Computed values

crystal	symmetry	system	method	remark	volume [Å³/atom]	experimental value
AuSn	Pnma	-	SevenNet-0 (machine-learned potential)	-	23.0	AuSn (P63/mmc): volume 22.35 Å³/atom (diffraction)
Ag3AsS4	I-42m	-	HSE06	-	23.1	Ag3AsS4 (Pmn21): volume 22.33 Å³/atom (diffraction)
Al$_{4}$O$_{8}$Sn	C2/m	-	PBEsol	-	10.6	-
AlLi$_{2}$Pd	F$\bar{4}$3m	-	r²SCAN+SOC	-	13.9	volume 13.72 Å³/atom (diffraction)
dititanium nitride (Ti$_{2}$N)	R$\bar{3}$m	pressure: 8 GPa	r²SCAN+SOC	-	11.9	Ti2N (I41/amd) at ambient pressure: volume 12.58 Å³/atom (diffraction)
distorted 1T-niobium ditelluride	-	-	SCAN+rVV10	-	26.1	volume 26.20 Å³/atom (diffraction)
Cd$_{2}$HgSe$_{3}$	Cc	+1.5% (001) biaxial strain	MACE-MPA-0 (machine-learned potential)	-	31.1	-
MAX-phase CGaMo$_{2}$	-	-	PET-OMat-S (machine-learned potential)	-	13.4	-
stannite-type Cu$_{2}$HgSe$_{4}$Sn	-	uniaxial strain ε = +1% along [110]	PBEsol	-	24.2	unstrained Cu2HgSe4Sn (I-42m): volume 24.25 Å³/atom (diffraction)
Ag2HgSiSeTe3	Cm	-	MACE-MPA-0 (machine-learned potential)	-	31.3	-
MoSi$_{8}$W$_{3}$	P4/mmm	-	r²SCAN+SOC	-	13.4	-
CdI$_{4}$Zn	P222$_{1}$	-	PET-MAD-S 1.6 (machine-learned potential)	-	40.6	-
Si$_{3}$Sn	Pmmn	-2.25% (010) biaxial strain	LDA	-	22.2	-
Ag$_{4}$GeO$_{6}$Si	Cm	-	r2SCAN	-	13.7	-
AlGaInP$_{4}$Y	Pm	-	optPBE-vdW	-	24.8	-
BeMgO$_{4}$Zn$_{2}$	I$\bar{4}$2m	-	PBEsol	-	10.3	-
Cd$_{2}$Hg$_{2}$S$_{2}$SeTe	Pm	-	Stillinger-Weber (force field)	-	27.7	-
CuGa3As2Se2	P-4m2	-	HSE06	-	22.6	-
Ba$_{2}$O$_{6}$SnZr	I4/m	-	vdW-DF-cx	-	14.6	-
BaCuAs	P63/mmc	-	LDA	-	23.6	-
Ga$_{2}$In$_{2}$PSb$_{3}$	Cm	-	SevenNet-l3i5 (machine-learned potential)	-	30.4	-
Mo2CrS2Se4	P3m1	-	r²SCAN+rVV10	not the ground state; doubtful	19.7	-
TaNbCo4Al6	I4/mmm	-	r2SCAN	-	13.0	-
L12 TiPd3	Pm-3m	-1.5% biaxial strain in the (111) plane	OFR2	-	14.2	unstrained TiPd3 (Pm-3m): volume 13.94 Å³/atom (diffraction)